Crystal, Symmetry, System, Method, Calculated band gap [eV], measured
Lu₄Sb₃Se, Pmm2, -, AM05, 0.00, -
PbV₃C, Cmcm, lattice parameters set to V₃GeC values, DFT (r2SCAN), 0.00, -
manganese monogermanide (MnGe), P6/mmm, non-spin-polarized, DFT (r2SCAN), 0.00, "MnGe (P213): band gap 0 eV (a metal, no gap)"
TiMn₂S₄, Cm, under biaxial strain of +1.6% in the (001) plane, SOGGA, 0.00, -